DFT results

## TiTaMoAl [#99]
r²SCAN results
lowest Γ-point phonon frequency excluding acoustic modes (imaginary reported as negative): 136.6 cm^-1
phonon contribution to the basal-plane electrical resistivity at room temperature: 35.61 μΩ-cm
phonon-limited electrical resistivity ρc at room temperature: 36.30 μΩ-cm
dimensionless electron–phonon coupling λel-ph: 0.306
electron mean free path λ (300 K): 6.985 nm

## AlCu [#156]
PBE results
N(E) within ~0.2 eV of EF: 0.313 states/eV per atom

## L21 AuAgZn2
PBEsol results
volume: 15 Å³/atom
observed: volume = 15.60 Å³/atom (diffraction)

## zinc-blende GaP [#216], at 0.5 GPa
PET-OMat-S (machine-learned potential) results
average κL at room temperature: 100.9 W/m·K
lattice thermal conductivity (κxx + κyy + κzz)/3 at room temperature with one isotope per element: 111.7 W/m·K
observed: GaP (F-43m) at ambient pressure: thermal conductivity = 110 W/(m K) (300 K)